First-principles data

Within DFT-PBEsol, zinc-blende BeTe is found to have a volume of 22.1 A^3/atom.
Within DFT-PBEsol, K4H3I in Pm-3m is found to have a volume of 31.8 A^3/atom.
SrLa3 in No. 221 was studied in PET-OMAD-S (machine-learned potential), where its volume equals 37.4 A^3/atom.
cubic BAs in F-43m was studied in DFT-PBE, where its volume equals 13.9 A^3/atom. When BAs (F-43m) is measured, the volume is 13.63 Å³/atom (diffraction).